Computed values

We ran r²SCAN+rVV10 on Sn₅SbTe₄ (I4/mmm, No. 139) and found that its density ρ is 6.56 g/cc, its formation energy with respect to competing phases is 17 meV atom⁻¹, its E_coh is 3.19 eV per atom and its density of states at the Fermi level is 0.24 per eV per atom.
When mullite-type Al₄Bi₂O₉ is calculated with r²SCAN0 (remark: without LO-TO splitting), the ω_max(Γ) is 948 cm-1. Experiment gives Al4Bi2O9 (Pbam) a highest zone-centre phonon of 922 cm⁻¹ (powder, FTIR absorption peak).
When Ca4Al6O13 (I-43m) is calculated with DFT-r2SCAN, the heat of formation is -3.28 eV per atom.
We ran DFT-r2SCAN on SrBa₂SeO₆ (Fm3̄m, No. 225) and found that its bulk elastic modulus is 116 GPa.
We ran DD-RSH-CAM with spin-orbit coupling on Ga₇InAs₈ (F4̄3m, No. 216) and found that its calculated electronic band gap is 1.08 eV.
When anticotunnite sodium sulphide is calculated with an independent-particle absorption spectrum (r²SCAN, shifted to HSE06's gap), the maximum theoretical power conversion efficiency (PCE) of a solar absorber layer 50 nm thick is 1.0 % and the calculated offset of the absorption edge above Eg is 0.08 eV.
We ran PBEsol, with HSE06's band energies on magnesium sulfide (F4̄3m, No. 216) and found that its percentage of hole resistivity due to acoustic phonon scattering (rounded to the nearest 5%) is 30 %, its hole transport relaxation time τh is 9 fs, its hole mobility along the highest-mobility axis (full matrix elements) is 9 cm² V⁻¹ s⁻¹, its absolute value of the Seebeck coefficient S at p = 10¹⁸ cm⁻³ (p-type, same model) is 630 uV/K, its hole density-of-states effective mass (HSE06 bands) is 3.53 m_e and its product of the hole mobility and the 3/2 power of the relative DOS effective mass is 57 cm² V⁻¹ s⁻¹.
We ran DFT-HSE06 on Cd₃Se₂S (Cmc2₁, No. 36) and found that its calculated direct gap Eg^dir is 1.75 eV and its calculated band gap with SOC is 1.64 eV.
We ran AMSET without the carriers' screening of phonons (r²SCAN's bands fitted to HSE06's, with spin-orbit coupling) on InMg₂SbN₄ (Pc, No. 7) (temperature: 900, bands: hse06, carriers: electrons, doping: 19) and found that its n-type Seebeck coefficient S (10¹⁹ cm⁻³, 900 K, AMSET) is -233 uV/K, its AMSET-calculated power factor (PF) at 900 K, maximised over electron concentration is 5.0 μW/(cm K²), its peak n-type thermoelectric power factor S²σ at 900 K along the most favorable axis, from AMSET is 5.2 μW/(cm K²), its n-type power factor anisotropy at 900 K (AMSET, best-axis peak over worst-axis value at the same doping) is 1.0 and its maximum figure of merit zT under electron doping at 900 K using an assumed lattice thermal conductivity is 0.34.
When Sc₂LaS₄ (Pnma, No. 62) is calculated with DFT-r2SCAN, the second-largest principal plasma energy ħω_p as a fraction of the largest is 0.33, the solar absorptance of a flat surface is 74 %, the visible light transmittance of a film 10 nm thick is 81 %, the −ε1/ε2 at 633 nm is 0.00, the reflectance R at λ = 633 nm is 16 % and the reflectance difference between polarizations at 633 nm is 4 points.
We ran DFT-r2SCAN on a (101̄)-oriented surface of rubidium ozonide (P2₁/c, No. 14) and found that its specific surface energy is 0.17 J/m^2.
When Ta₂ThO₇ (C2/m, No. 12) is calculated with r²SCAN+rVV10, the V/N is 12.4 A^3/atom.
When CaPrSi3 (P21/m) is calculated with DFT-r2SCAN, the frequency of the highest optical mode at q = 0 neglecting LO–TO splitting is 433 cm-1, the lowest optical phonon frequency is 65 cm-1 and the frequency of Ca vibrating in phase with its periodic images is 161.7 cm-1.
When GaAg₂BS₄ (I4̄, No. 82) is calculated with DFT-HSE06, the calculated electronic band gap is 2.79 eV.
When murchisite (Cr₅S₆) (P3̄1c, No. 163) is calculated with r²SCAN, for the best-conducting or the mean polarisation (remark: above a zero of ε1 at 1.35 eV that is too damped to count), the lowest plasmon energy for the most conductive or the average polarisation is 21.61 eV.
When LaBiSe3 (Cmcm) is calculated with phonons at Γ and the response to a field (r²SCAN+rVV10), the εs (AMSET input) is 44.5 and the effective phonon energy for polar optical scattering is 21 meV.
We ran DFT-HSE06 on thallium hexafluoroantimonate (R3̄m, No. 166) and found that its calculated direct gap Eg^dir is 5.66 eV.
We ran Boltzmann equation in r²SCAN+rVV10, with Ge's mass set to 28.1 on Al₂GeTe (I4̄2d, No. 122) (temperature: 300, mass of: Ge, mass: 28.1) and found that its off-diagonal share of the phonon thermal conductivity at 300 K from r2SCAN Boltzmann transport with one atomic species assigned a different mass is 0.64 %, its Γ_4ph/Γ_total of heat-carrying phonons at 300 K (r2SCAN, BTE, mass of one element changed) is 8.1 %, its phonon mean free path at 50% cumulative lattice thermal conductivity at 300 K (BTE, r2SCAN, one element's mass changed) is 195.5 nm, its a-axis lattice thermal conductivity κ_lat at 300 K with mass substitution on one element (r2SCAN, phonon BTE) is 16.64 W m⁻¹ K⁻¹, its phonon thermal conductivity along the b axis at T = 300 K from r²SCAN Boltzmann transport calculations with the mass of one atomic species modified is 16.64 W m⁻¹ K⁻¹ and its phonon thermal conductivity in the c direction at 300 K from the BTE with r2SCAN force constants and one element assigned a different mass is 14.74 W m⁻¹ K⁻¹.
When AgGdSb₂ (P4/nmm, No. 129) is calculated with DFT-r2SCAN (remark: the magnetic order is undecided), the magnetization M is 0.00 μB per atom.
We ran DFT-r2SCAN on a (110)-oriented surface of SnPb₄S₅ (I4/mmm, No. 139) and found that its specific surface energy is 0.21 J/m^2.
When GaMg₂AgS₄ (I4̄2m, No. 121) (bands: hse06, direction: fastest, kelvin: 300, field: 100, length: 50, mass: 0.26) is calculated with ensemble Monte Carlo (on r²SCAN's valleys corrected by HSE06, with an input set by hand) (remark: with an input chosen by hand), the maximum electron drift velocity is 1.63 10⁷ cm/s, the field required for 90% of maximum electron velocity is 96 kV/cm, the threshold field Eth for peak electron velocity is 130 kV/cm, the electron drift velocity reduction from E_peak to 2E_peak is 32 %, the electron drift velocity at 100 kV/cm is 1.50 10⁷ cm/s and the ensemble-averaged electron energy at a field strength of 100 kV/cm is 0.150 eV.
We ran AMSET (on r²SCAN's bands) on MgBa₂Te₃ (Pnma, No. 62) and found that its μn (photodiode) is 25.9 cm² V⁻¹ s⁻¹ and its mobility μp of holes in the photodiode material is 11.5 cm² V⁻¹ s⁻¹.
When V₃Ta₂Si (P6₃/mmc, No. 194) is calculated with G0W0 from r²SCAN, the G0W0 electron lifetime at 2 eV is 7.6 fs, the inelastic mean free path (IMFP) of 2 eV electrons from G₀W₀ is 1.7 nm, the inelastic mean free path (IMFP) of 5 eV electrons from G₀W₀ is 0.4 nm, the inelastic lifetime τ of 2 eV holes in the G0W0 approximation is 3.0 fs and the inelastic scattering length of holes at 2 eV in the G0W0 approximation is 0.58 nm.
When Rb₂Sb₃Te₆ (C2/m, No. 12) is calculated with r²SCAN+rVV10, the V/N is 38.7 A^3/atom.
We ran DFT-r2SCAN on a (2̄11)-oriented surface of Ni₃Fe₄ (P1̄, No. 2) and found that its work function is 4.90 eV.
We ran r²SCAN+rVV10 on the (110) surface of PdAg2S (Cmcm) and found that its work function is 4.19 eV.
We ran r²SCAN+rVV10 on Ag₄SrSb₂ (R3̄m, No. 166) and found that its elastic shear modulus is 14 GPa and its elastic modulus is 38 GPa.
When Ag4SiO4 (P42/n) is calculated with HSEsol, the heat of formation is -1.03 eV per atom.
We ran DFT-r2SCAN on Sc5Pt4Hg (R-3m) and found that its magnetization M is 0.00 μB per atom.
When MoLaGe₃ (P6₃/mmc, No. 194) is calculated with linear response in PBEsol, the electron-phonon coupling constant λ is 0.42.
We ran DFT-r2SCAN on lithium antimonate (R3̄, No. 148) and found that its V/N is 11.3 A^3/atom. In the lab, LiSbO3 (Pnna) shows a volume of 10.78 Å³/atom (diffraction).
When barium orthosilicate (I4/mmm, No. 139) is calculated with r²SCAN0, the ε∞ is 3.62, the lowest optical phonon frequency ω_opt(Γ) is -257 cm-1 and the ω_max(Γ) with LO–TO splitting is 846 cm-1.